DFT results

At the HSE06 level, Zn substituting for Al (site 2 of 2) in Al5GaN6 (P31m) (20% Zn) (remark: doubtful) shows a total magnetic moment per cell of 0.111 μ_B and a maximum local spin moment of 0.023 μ_B.
At the PET-MAD-S 1.6+D3(BJ) (machine-learned potential) level, a 2D form of skippenite (Bi2Se2Te) (R-3m) (3 layers thick) shows a cleaving energy of 0.35 J m⁻².
According to PBEsol, Ga_Ge in monoclinic GeN4Si2 (Cc) (1 of 4 replaced) (remark: doubtful: it includes the strain energy of another functional's geometry) has a ΔE_sub of 1.00 eV.
According to LDA, Li_Hg in rhombohedral HgSTeZn (R3m) (1 of 7 replaced) has a calculated widest band gap in the vicinity of the Fermi level of 0.311 eV and a calculated highest occupied to lowest unoccupied eigenvalue gap of 0.000 eV.
At the PBEsol level, rhombohedral Ca2N (R-3m) shows a lattice constant a of 3.562 Å, a lattice parameter c of 19.04 Å, a theoretical density of 2.242 g/cm3, an average nearest-neighbor distance of 2.405 Å and a min. internuclear distance of 2.405 Å. Experiment gives Ca2N (R-3m) a = 3.638 Å (anti-CdCl2 type).
According to HSE06@PBE, a (111) slab of cubic diamond (C) (18.6 Å thick hydrogen-passivated film) has an IP of 3.97 eV.
According to PBEsol, the (010) surface of marcasite FeTe2 (Pnnm) (15.4 Å film) has an average nearest-neighbor distance of 2.498 Å, a height difference between the highest and lowest nuclei in the film of 14.45 Å and a min. internuclear distance of 2.446 Å.
At the LDA level, CsO2 (I4/mmm) (under -2% of biaxial strain in the (001) plane) shows an electronic density of states near the Fermi level (within about 0.4 eV) of 1.398 states/eV per atom.
According to EAM (force field), C16 NiZr2 (I4/mcm) has a V/N of 17.8 Å3/atom. Experimentally, it has a volume of 18.47 Å³/atom (diffraction).
According to MACE-MPA-0 (machine-learned potential), tetragonal IrPd (P4/mmm) has a formation energy of 0.20 eV atom⁻¹.
At the PBE+D3(BJ) level, orthorhombic H4LiN2Na (Fdd2) shows a hole conductivity effective mass (directional harmonic mean) of 1.257 mₑ.
According to PBE, Fe substituting for Co in hcp Co (P63/mmc) (under -3% of biaxial strain in the (0001) plane, 6.25% Fe) has an electronic density of states near the Fermi level (within about 0.4 eV) of 0.976 states/eV per atom, a spin polarization ratio near the Fermi energy of -60.77 %, a total magnetic moment per cell of 27.02 μ_B and a maximum local spin moment of 2.554 μ_B.
According to r2SCAN, the (100) surface of C54 TiSi2 (Fddd) (4.8 Å film) has a work function φ of 3.90 eV. When TiSi2 (Fddd) is measured, the work function is 3.95 eV.
At the PBE level, the (11-20) surface of alpha-GeTe (R3m) (4.2 Å film) (remark: doubtful: it includes the strain energy of another functional's geometry) shows a surface energy per unit area of 0.20 J m⁻².
According to PBE, Sr2AgAuBi2 (P-6m2) has a B0 of 37 GPa.
At the r2SCAN level, a neutral Ge vacancy in GeSiO4 (I-4) (30-atom cell) shows a mean outward relaxation of the nearest neighbours around the defect of -0.315 Å and a largest host-atom relaxation distance of 0.994 Å.
According to PBE, neutral Ni_Zr in C15 Ni2Zr (24-atom supercell, Ni-rich conditions) has a defect formation enthalpy ΔHf of -1.72 eV.
According to r2SCAN, O_N in trigonal AsIn3NP (P3m1) (doped with 25% oxygen) has an electronic density of states near the Fermi level (within about 0.4 eV) of 0.094 states/eV per atom.
According to r2SCAN+D3(BJ), a (101)-oriented theta-Al2Cu surface (I4/mcm) (9.4-Å-thick slab) has an electronic density of states near the Fermi level (within about 0.2 eV) of 0.343 states/eV per atom.
According to RPBE, neutral V_P (next to 3 Al and 1 In) in orthorhombic Al2InP3 (Imm2) (simulation box of 30 atoms) has a total magnetic moment per cell of 0.995 μ_B and a maximum local spin moment of 0.201 μ_B.
At the PBE level, As substituting for Si in WSiGe (Cmmm) (1 in 12) (remark: doubtful: it includes the strain energy of another functional's geometry) shows a ΔE_sub of 0.99 eV.
According to SevenNet-0 (machine-learned potential), monoclinic MoO8TaV2 (Cm) has a θD from elastic constants of 352.0 K.
At the PBEsol level, cubic BaO6PbSn2 (Fm-3m) (remark: doubtful: the cell and its end members may not have kept one structure) shows a mixing enthalpy with respect to Pm-3m BaSnO3 and Pm-3m PbSnO3 of -1.183 meV atom⁻¹.
At the PET-MAD-S 1.6 (machine-learned potential) level, neutral V_Mg in CsCl-type LuMg (32-atom supercell, Mg-rich conditions) shows a defect formation enthalpy ΔHf of 1.61 eV.
At the r2SCAN level, orthorhombic SSb4Se5 (Pmn2_1) shows a hole conductivity effective mass (directional harmonic mean) of 0.883 mₑ.
At the r2SCAN+D3(BJ) level, a sheet of PbO (Pmn21) (2 layers) shows an electron affinity (EA) of 2.40 eV.
At the revPBE+D3(BJ) level, a (010)-oriented orthorhombic BeS2SeZn2 surface (Imm2) (11.1-Å-thick slab) shows an electron affinity (EA) of 2.94 eV.
At the PBEsol level, a (11-20)-oriented rhombohedral C2CrTi surface (R-3m) (5.9-Å-thick slab) (remark: doubtful) shows an average nearest-neighbor distance of 1.946 Å, a height difference between the highest and lowest nuclei in the film of 4.499 Å and a min. internuclear distance of 1.859 Å.
According to HSE06@PBE, the (001) surface of InGaAlN3 (P21) (4.9 Å film) has an electron affinity (EA) of 4.26 eV.
According to PBEsol, a neutral Ti vacancy in HfTi2N3 (P-3m1) (24-atom cell, from the pure elements) has a defect formation enthalpy ΔHf of 3.69 eV.
According to PBE, Fe_Ga (site 1 of 5) in monoclinic AlAs5Ga5P (Pm) (1 of 10 replaced) (remark: doubtful: the moment doesn't fit the electron count, so bands are partly filled on this k-mesh) has a calculated highest occupied to lowest unoccupied eigenvalue gap of 0.000 eV.
At the PBE+D3(BJ) level, a 2D form of rhombohedral Bi2Te3 (R-3m) (3 layers thick) shows a hole conductivity effective mass (directional harmonic mean) of 0.314 mₑ.